Simulation summary

| crystal | space group | case | functional | remark | result | measured |
|---|---|---|---|---|---|---|
| MnCo4Ga5 | P4/mmm | - | r2SCAN meta-GGA | - | theoretical density 8.79 g cm⁻³; decomposition energy (negative if stable) 33 meV atom⁻¹; cohesion energy 3.81 eV per atom; DOS at the Fermi level 0.36 per eV per atom | - |
| HfIrGe | Pnma | no spin | r2SCAN meta-GGA | - | formation energy from the elements -0.9 eV per atom | - |
| Ni2RhP | I-4 | - | r2SCAN meta-GGA | - | theoretical density 8.88 g cm⁻³; decomposition energy (negative if stable) 112 meV atom⁻¹; cohesion energy 4.96 eV per atom; DOS at the Fermi level 0.70 per eV per atom | - |
| PbCd2Cl6 | P-31m | - | r²SCAN+rVV10 | - | calculated VBM–CBM gap 3.9 eV | - |
| α-Fe2O3 | R-3c | - | r2SCAN meta-GGA | - | shear modulus of elasticity 87 GPa; E 230 GPa | shear modulus 91 GPa (hematite, 298 K), Young's modulus 200 GPa (hematite, approximate) |
| ZrSe3 | P21/m | - | HSE06 hybrid DFT | - | calculated VBM–CBM gap 0.7 eV | optical gap 1.25 eV (ZrSe3 type) |
| Ru2FeSi | R-3m | - | the RPA on formation and cohesion (on r²SCAN's orbitals) | - | RPA-calculated E_form -0.321 eV per atom; cohesive energy in the random-phase approximation 5.78 eV per atom | - |
| K2HgSnS4 | I-42m | (110) surface | r2SCAN meta-GGA | may be polar | E_surf 0.8 J/m² | - |
| La12Co6Te | Im-3 | - | r2SCAN meta-GGA | - | calculated VBM–CBM gap 0.0 eV | - |
| brannerite-type MnV2O6 | C2/m | - | r²SCAN+U+rVV10 | - | incompressibility 107 GPa | - |
| Ti2NbC3 | Immm | - | PBEsol+DMFT at 600 K with a fixed double counting, paramagnetic | - | DMFT bandgap Eg in the PM phase 0.0 eV; DMFT quasiparticle mass enhancement m*/mb 1.07; electronic specific heat coefficient γ per formula unit from dynamical mean-field theory 4.4 mJ/(mol K²); largest equal-time local moment along one axis in DMFT 1.64 μ_B; largest long-lived local moment along one axis in paramagnetic DMFT 0.02 μ_B | - |
| SmNpO4 | Fddd | - | r2SCAN meta-GGA | 4f moments left out; the magnetic order is undecided | maximum local moment m_max 1.81 μ_B; spontaneous magnetization 0.29 T | - |
| Cd4Se3S | Pmn21 | - | r²SCAN+rVV10 | - | formation energy from the elements -0.7 eV per atom | - |
| Th4SiAs3 | P2/c | - | r²SCAN+rVV10 | - | theoretical density 9.04 g cm⁻³; decomposition energy (negative if stable) -1 meV atom⁻¹; cohesion energy 6.30 eV per atom; DOS at the Fermi level 0.54 per eV per atom | - |
| TiV3 | Fm-3m | no spin | r2SCAN meta-GGA | - | mean atomic volume 14 Å³/atom | - |
| Cu2ZnSe2S | Cmc21 | (110) face | r2SCAN meta-GGA | - | E_surf 0.4 J/m² | - |
| cubic Laves phase LaIr2 | - | - | r2SCAN meta-GGA | - | mean atomic volume 19 Å³/atom | volume 18.92 Å³/atom (diffraction) |
| TlGaO3 | Pnma | spin-restricted | r²SCAN+U | - | calculated Eg (direct) 0.84 eV | - |
| Tl4GeS4 | Cc | (010) face | r2SCAN meta-GGA | - | E_surf 0.2 J/m² | - |
| RhAl2 | Fd-3m | (511) face | r2SCAN meta-GGA | - | E_surf 1.8 J/m² | - |
| MgGa2HfN4 | I-42m | - | G₀W₀@HSE06 | - | smallest direct quasiparticle gap from G0W0 on top of HSE06 4.61 eV; excess of the smallest direct quasiparticle bandgap over the fundamental one in one-shot GW from HSE06 0.65 eV | - |
| Mn2FeB2 | P4/mbm | - | r2SCAN meta-GGA | - | mean atomic volume 9 Å³/atom | - |
| CsTaTe3 | P63/mmc | - | r²SCAN+rVV10 | - | theoretical density 6.50 g cm⁻³; decomposition energy (negative if stable) 12 meV atom⁻¹; cohesion energy 4.07 eV per atom; DOS at the Fermi level 0.36 per eV per atom | - |
| Co2CuGe2 | P-6m2 | - | r2SCAN meta-GGA | - | formation energy from the elements 0.1 eV per atom | - |